First-principles data

- monoclinic Cd₂In₂Te₅ [P2₁]: r2SCAN+rVV10 V/N 35.0 Å³ per atom
- monoclinic Cs₂₄O₇Te₄ [Pm]: r2SCAN+rVV10 V/N 47.4 Å³ per atom
- trigonal Ti₂Nb₂Sb₂N₃ [P3̄m1]: r²SCAN V/N 15.1 Å³ per atom
- trigonal LiAcMg₇Zn₁₅N₁₆ [P3m1]: r2SCANh V/N 11.3 Å³ per atom
- cubic Rb₂BaSiO₄ [P2₁3]: r²SCAN V/N 18.0 Å³ per atom
- Ir6ZnGa4Al [P4mm]: r²SCAN V/N 13.7 Å³ per atom
- tetragonal Tl₂InAlP₄ [I4̄]: r²SCAN V/N 25.1 Å³ per atom
- hexagonal Y₅Sn₄ [P6₃/mcm]: r²SCAN V/N 27.6 Å³ per atom
- hexagonal Ta₃AsS₆ [P6₃22]: r2SCAN+rVV10 V/N 18.6 Å³ per atom
- NaGaF4 [Pnma], no spin: r²SCAN V/N 12.3 Å³ per atom
- hexagonal KHg₂ [P6/mmm]: r²SCAN V/N 31.0 Å³ per atom; vs experimental value: KHg2 (Imma): volume = 30.55 Å³/atom (diffraction)
- monoclinic TaSbO₅ [P2/c]: HSE V/N 11.8 Å³ per atom
- Ru4Pt3 [I4/mmm]: r²SCAN V/N 14.3 Å³ per atom
- orthorhombic Cd₂SiO₃F₂ [Cmc2₁]: HSE V/N 12.6 Å³ per atom
- trigonal Hf₃C₂As₂ [P3̄m1]: r²SCAN V/N 15.7 Å³ per atom
- hexagonal Mg₂Cu₃Be [P6₃/mmc]: GGA-PBEsol V/N 13.2 Å³ per atom
- Tl3NbS4 [Pnma]: r2SCAN+rVV10 V/N 28.7 Å³ per atom
- HfTiAl2 [I4/mmm]: r²SCAN V/N 17.4 Å³ per atom
- orthorhombic InCrNbO₇ [Pca2₁]: r2SCAN+rVV10 V/N 12.1 Å³ per atom
- monoclinic YIn₂B₃O₉ [C2/c]: HSE V/N 10.3 Å³ per atom
- triclinic Ag₃Si₃AsH₃I₃ [P1̄]: r²SCAN V/N 25.9 Å³ per atom
- orthorhombic TiMoBC [Cmcm]: r²SCAN V/N 10.4 Å³ per atom
- tetragonal Cu₂InBSe₄ [I4̄]: r2SCANh V/N 20.5 Å³ per atom
- monoclinic Ti₃₁S₃₂ [Cm]: r²SCAN V/N 15.0 Å³ per atom